ZnIn2Se4 in Aem2 by DFT-PBE → cell volume per atom 29 Å³/atom; vs measured: ZnIn2Se4 (I-4): volume 26.60 Å³/atom (diffraction)
Si in C2/m, -0.8% biaxial strain in the (001) plane by DFT (r2SCAN) → cell volume per atom 21 Å³/atom; vs measured: unstrained Si (Fd-3m): volume 20.02 Å³/atom (298 K, diffraction)
Mn5CdTe in P4/mmm by MACE-MPA-0 (machine-learned potential) → cell volume per atom 17 Å³/atom
rock-salt BaS, at 1.5 GPa by PET-OMat-S (machine-learned potential) → cell volume per atom 33 Å³/atom; vs measured: BaS (Fm-3m) at ambient pressure: volume 32.58 Å³/atom (diffraction)
In5GaAlN7 in R3m by MACE-MPA-0 (machine-learned potential) → cell volume per atom 15 Å³/atom
HfNbN2 in P-1 by DFT (r2SCAN) → cell volume per atom 11 Å³/atom
SiC7 in P-43m, +0.8% biaxial strain in the (001) plane by DFT-PBEsol → cell volume per atom 7 Å³/atom
CsPt2Se3 in R-3m, +2% biaxial strain in the (10-10) plane by DFT (LDA) → cell volume per atom 28 Å³/atom
TaW in Cmmm, -2.4% biaxial strain in the (100) plane by DFT-PBEsol → cell volume per atom 16 Å³/atom
Ta2WMoS8 in Pmm2 by PBE+D3(BJ) → cell volume per atom 18 Å³/atom
NaYIr5Ag5 in Cmm2, at 3 GPa by DFT-PBEsol → cell volume per atom 18 Å³/atom
FePt2Cu in Pmmm, +2% uniaxial strain along [010] by EAM (force field) → cell volume per atom 13 Å³/atom
LiVO2 in P4/mmm by LAK (remark: not the ground state; doubtful) → cell volume per atom 9 Å³/atom
α-GeTe, +1.6% biaxial strain in the (11-20) plane by PET-OMat-S (machine-learned potential) → cell volume per atom 29 Å³/atom; vs measured: unstrained GeTe (Fm-3m): volume 27.27 Å³/atom (diffraction)
cubic SrRuO3 by DFT (LDA) (remark: doubtful) → cell volume per atom 12 Å³/atom; vs measured: SrRuO3 (Pnma): volume 12.08 Å³/atom (diffraction)
Sn3Ge3Si2 in P3m1 by PET-OMAD-S (machine-learned potential) → cell volume per atom 26 Å³/atom